Q: What does r2SCAN+U+rVV10 give for MnReI6 [P-62m, No. 189]?
A: The maximum on-site magnetic moment is 4.50 Bohr magnetons, the μ_0M is 0.00 T and the energy gain of the FM state over the most stable alternative spin configuration is -68 meV per magnetic atom.

Q: What does DFT-r2SCAN give for MgIr3B2 [P6/mmm, No. 191]?
A: The average volume per atom is 12.8 Å3/atom.

Q: What does DFT-r2SCAN give for LiNiF3 [Pnma]?
A: The energy above the convex hull of competing phases is 26 meV/atom.

Q: What does DFT-PBE give for LiLa4CoO8 [Cmmm]?
A: The magnetization M is 0.00 Bohr magnetons per atom.

Task: estimate the r2SCAN+U result for FeTiO3 [Cmcm].
Answer: density 5.10 g/cm^3 and energy above the convex hull of competing phases 116 meV/atom
As measured, FeTiO3 (rhombohedral, R-3) has a density of 4.72 g/cm³ (298 K).

Q: What does DFT-r2SCAN give for CsFeH3 [Pm-3m, No. 221]?
A: The maximum on-site magnetic moment is 3.20 Bohr magnetons, the μ_0M is 0.00 T, the magnitude of the spin polarisation P at the Fermi energy is 0.0 % and the energy gain of the FM state over the most stable alternative spin configuration is -488 meV per magnetic atom.

Task: estimate the r2SCAN+rVV10 result for ScRu2Sb(110) surface [Fm-3m, No. 225].
Answer: specific surface energy 2.13 J m⁻²

Task: estimate the DFT-HSE06 result for Sr2LuO2(BO3) [Pm, No. 6].
Answer: theoretical direct band gap 5.10 eV, density 5.63 g/cm^3 and energy above the convex hull of competing phases 125 meV/atom

Task: estimate the r2SCAN+rVV10 result for Cs3FeBr5 [I4/mcm, No. 140] (remark: the magnetic order is undecided).
Answer: magnetization M 0.44 Bohr magnetons per atom

Q: What does DFT-HSE06 give for Fe2O3 [Imma]?
A: The maximum on-site magnetic moment is 4.01 Bohr magnetons, the μ_0M is 0.53 T and the energy gain of the FM state over the most stable alternative spin configuration is -269 meV per magnetic atom.
Experiment gives Fe2O3 (α, corundum, R-3c) an ordered moment of 5 μB (for Fe, approximate, neutron diffraction). Experiment gives Fe2O3 (γ (maghemite)) a saturation magnetisation of 0.503 T (bulk).

Q: What does DFT-r2SCAN give for Ca2NiSn2 [C2/m]?
A: The magnetization M is 0.00 Bohr magnetons per atom.

Q: What does DFT-HSE06 give for SbSCl [Pmc21]?
A: The theoretical electronic band gap is 2.30 eV.

Q: What does r2SCAN+U give for MnOF [C2/m, No. 12]?
A: The ΔH_f is -2.38 eV/atom.

Q: What does DFT-r2SCAN give for KBaW2O6 [P4/mmm]?
A: The ΔH_f is -2.47 eV/atom.

Q: What does DFT-PBE give for KBOS [Cmc2_1, No. 36]?
A: The ΔH_f is -1.61 eV/atom.

Task: estimate the PBEsol+DMFT at 600 K, paramagnetic result for RbCoO2 [I-42d, No. 122] (double counting: following, kelvin: 600).
Answer: PM-state E_gap (DMFT) 1.8 eV, maximum persistent local magnetic moment along one axis in the paramagnetic state (DMFT) 3.6 Bohr magnetons and largest single-axis instantaneous local moment from dynamical mean-field theory 3.67 Bohr magnetons

Task: estimate the DFT-r2SCAN result for Li4ZnS3 [P3m1, No. 156].
Answer: average volume per atom 16.8 Å3/atom

Q: What does DFT-r2SCAN give for ScCoGe2 [Immm, No. 71]?
A: The density is 6.51 g/cm^3, the energy above the convex hull of competing phases is 4 meV/atom, the atomization energy per atom is 4.65 eV/atom and the N(E_F) is 0.34 per eV per atom.

Q: What does DFT-r2SCAN give for ThCo2Si2 [I4/mmm, No. 139]?
A: The energy difference ΔE = E(AFM) − E(FM) with both states in the same structure is 7.5 meV per magnetic atom, the change in ferromagnetic stabilization energy per 1% increase in volume is -0.97 meV per magnetic atom, the volume expansion with ferromagnetically aligned spins relative to antiferromagnetically aligned spins is -0.26 % and the ratio of magnetic moment magnitudes, parallel to antiparallel spin order is 1.02.

Q: What does DFT-r2SCAN give for Gd2Mg3Ru [P4/mmm, No. 123] (remark: the magnetic order is undecided)?
A: The magnetization M is 0.00 Bohr magnetons per atom.

Q: What does DFT-r2SCAN give for CsYV2O7 [R3m]?
A: The average volume per atom is 20.0 Å3/atom.

Task: estimate the DFT-PBE result for cubic spinel zinc orthogermanate.
Answer: B_0 167 GPa
Measurements on Zn2GeO4 (R-3) find a bulk modulus of 117.8 GPa (powder, 295 K, synchrotron X-ray diffraction in a diamond anvil cell).

Task: estimate the DFT-r2SCAN result for HfNi3Au2 [Cmc2_1, No. 36].
Answer: B_0 195 GPa

Q: What does DFT-HSE06 give for rhombohedral tin monotelluride?
A: The theoretical electronic band gap is 0.34 eV.
Experiment gives SnTe (Fm-3m) a band gap of 0.2 eV.